[HSE06] CaHF [P4̄3m]: crystal density = 2.451 g/cm3, average nearest-neighbor distance = 2.362 Å, cell parameter a = 5.461 Å
[PBEsol] BaCdSeTe [R3m]: reciprocal of the direction-averaged inverse hole effective mass = 0.451 m_0
[PBEsol] YAuO₂ (yttrium gold oxide) [P6₃/mmc], +3% uniaxial deformation along [112̄0]: average electron effective mass = 0.42 m_0
[HSE06] intermetallic W₅Co [Cmmm]: magnetic moment = 0.42 μ_B/atom
[HSE06+D3] C₅FeO₅ [C2/c], biaxially strained by +2.4% in the (100) plane: average electron effective mass = 3.72 m_0
[AM05] intermetallic W₂MnPtNi₂ [P4mm], biaxially strained by +1.6% in the (100) plane: magnetic moment = 0.00 μ_B/atom
[MEAM (force field)] intermetallic Fe₂Ni [Immm], biaxially strained by +1% in the (010) plane (remark: doubtful: it relaxed to a cell whose proportions differ from the given one's by over 8%): cell volume per atom = 11.8 Å³ per atom
[HSE12s] Mg5MnS6 [C2/m]: highest spin moment of any atom = 4.569 Bohr magnetons
[PBEsol] intermetallic PtRu₅Al₆ [Cmmm]: D(E) averaged from about 0.4 eV below to about 0.4 eV above E_F = 0.580 states/eV per atom
[PBEsol+DMFT] intermetallic Ni₇Al [Fm3̄m]: largest lasting magnetic moment of any d shell in the paramagnetic regime = 0.225 Bohr magnetons, instantaneous d-shell moment (maximum over sites) = 1.036 Bohr magnetons, QP mass enhancement = 1.980
[r²SCAN] WCo₃Si₅ (tungsten cobalt silicide) [I4̄m2]: enthalpy of formation = -0.32 eV/atom
[r²SCAN+D3(BJ)] SnTe₂ (tin telluride) [P6₃mc] (remark: doubtful): cell volume per atom = 31.7 Å³ per atom
[LDA] intermetallic Ta₄Pd₃Pt [Fmm2] (remark: doubtful: it includes the strain energy of another functional's geometry): enthalpy of formation = -0.37 eV/atom
[r²SCAN+D3(BJ)] PdNb2Se6 [C2/m]: crystal density = 6.473 g/cm3, average nearest-neighbor distance = 2.546 Å, cell parameter a = 13.36 Å, lattice constant b = 3.539 Å, c = 8.619 Å, ∠(a, c) of the conventional cell = 105.3 degrees
[optB86b-vdW] SnSi₂ (tin silicide) [Fm3̄m]: D(E) averaged from about 0.2 eV below to about 0.2 eV above E_F = 0.613 states/eV per atom, ⟨v_F⟩ = 10.52 10⁵ m/s, energy difference ΔE with respect to the C2/m phase = 434.7 meV per atom
[HSE06] Al₃B₂Sb₅ [I4̄m2], biaxially strained by -3% in the (001) plane: strain perpendicular to the (001) plane = 2.260 %
[HSE06] HfZr₃SnO₁₀ (hafnium zirconium tin oxide) [R3m] (remark: doubtful: it includes the strain energy of another functional's geometry): enthalpy of formation = -3.18 eV/atom
[PBEsol] Mn₃AsCl₂Br [Pm], biaxially strained by -1% in the (010) plane: maximum first-shell As–neighbour separation r_max = 2.463 Å
[PBEsol+DMFT] Fe₃Co₄Si (iron cobalt silicide) [I4/mmm]: largest lasting magnetic moment of any d shell in the paramagnetic regime = 2.406 Bohr magnetons, instantaneous d-shell moment (maximum over sites) = 2.674 Bohr magnetons
[BLYP] La₆MoO₁₂ (lanthanum molybdenum oxide) [R3̄]: calculated minimum direct band gap = 2.672 eV
[r²SCAN] intermetallic TiPt₈ [I4/mmm], +1% uniaxial deformation along [001]: cell volume per atom = 15.2 Å³ per atom; vs expt.: unstrained TiPt8 (I4/mmm): volume = 14.96 Å³/atom (diffraction)
[SevenNet-0 (machine-learned potential)] ordered Cd₀.₅Mg₀.₅Se [P3m1]: enthalpy of formation = -0.94 eV/atom
[OFR2] UCo2Ge2 [I4/mmm], +2.4% biaxial strain in the (001) plane, other dimensions held (remark: doubtful: the run may have ended in a false, metastable or unconverged electronic or spin state): magnetic moment = 0.07 μ_B/atom
[r²SCAN] intermetallic Fe₃Pb [P6₃/mmc]: enthalpy of formation = 0.25 eV/atom